{"compound": "wolframite InTaO4", "space_group": "P2/c", "method": "PET-OMAD-S (machine-learned potential)", "Hill shear modulus [GPa]": 68.48, "E_VRH [GPa]": 181.8, "Voigt-Reuss-Hill Poisson ratio ν_VRH": 0.327, "longitudinal wave velocity of the polycrystalline aggregate [km s⁻¹]": 5.690, "transverse sound velocity v_t of the polycrystalline aggregate [km s⁻¹]": 2.883, "θ_D^el [K]": 419.3}
{"compound": "trigonal HfTi2C3", "space_group": "No. 164", "method": "r2SCAN meta-GGA", "average volume per atom [Å3/atom]": 10.9}
{"compound": "orthorhombic SnHfO4", "space_group": "No. 65", "method": "PBE0@PBE", "calculated band gap E_g [eV]": 4.89}
{"compound": "antifluorite Mg2Sn", "space_group": "Fm-3m", "system": "+1.5% biaxial strain in the (001) plane", "method": "GGA-PBEsol", "remark": "without LO-TO splitting", "ω_max(Γ) [cm^-1]": 220, "experiment": "unstrained Mg2Sn (antifluorite, Fm-3m): highest zone-centre phonon = 221 cm⁻¹ (ceramic, 300 K, Raman spectroscopy)"}
{"compound": "cubic Ta", "space_group": "No. 229", "method": "r2SCAN meta-GGA", "mean density of states in a window of roughly ±0.2 eV centred on E_F [states/eV per atom]": 1.227, "mean Fermi velocity ⟨v_F⟩ [10⁵ m/s]": 6.345}
{"compound": "rocksalt NaF", "system": "under 6 GPa pressure", "method": "GW (G0W0@PBE)", "calculated E_g^dir [eV]": 11.37, "experiment": "NaF (Fm-3m) at ambient pressure: band gap = 11.5 eV"}
{"compound": "wurtzite AlN", "system": "+2% biaxial strain parallel to (0001)", "method": "MEAM (force field)", "strain energy per atom [meV atom⁻¹]": 8.404, "average in-plane stress (σ_xx + σ_yy)/2 (tensile > 0) [GPa]": 5.891}
{"compound": "ScAl2N3", "space_group": "P3m1", "method": "GGA-PBEsol", "electron effective mass [m0]": 1.04}
{"compound": "trigonal Ca3CdHg2", "space_group": "No. 164", "method": "PET-OMAD-S (machine-learned potential)", "E_f [eV atom⁻¹]": -0.54}
{"compound": "tetragonal TiTaGe2", "space_group": "No. 123", "method": "r2SCAN meta-GGA", "out-of-plane (c-axis) ρλ product [10⁻¹⁶ Ω m²]": 9.613}
{"compound": "tetragonal MgZn2O3", "space_group": "No. 119", "system": "+1% biaxial strain parallel to (100)", "method": "GGA-PBEsol", "remark": "without LO-TO splitting", "ω_max(Γ) [cm^-1]": 574}
{"compound": "tetragonal Li2CN2", "space_group": "No. 139", "system": "+1.5% biaxial strain parallel to (001)", "method": "r2SCAN meta-GGA", "average volume per atom [Å3/atom]": 11.8, "experiment": "unstrained Li2CN2 (I4/mmm): volume = 11.78 Å³/atom (diffraction)"}
{"compound": "tetragonal ordered Ta0.5Nb0.5C", "space_group": "No. 115", "method": "GGA-PBEsol", "remark": "without LO-TO splitting", "ω_max(Γ) [cm^-1]": 719}
{"compound": "δ-TiH2", "method": "rev-vdW-DF2", "average volume per atom [Å3/atom]": 7.1, "experiment": "volume = 7.25 Å³/atom (diffraction)"}
{"compound": "La4Bi3Sb", "space_group": "Pm-3m", "method": "PET-OMAD-S (machine-learned potential)", "E_f [eV atom⁻¹]": -0.91}
{"compound": "beta-brass (CuZn)", "system": "+2% biaxial strain parallel to (111)", "method": "MACE-MPA-0 (machine-learned potential)", "remark": "without LO-TO splitting", "ω_max(Γ) [cm^-1]": 192}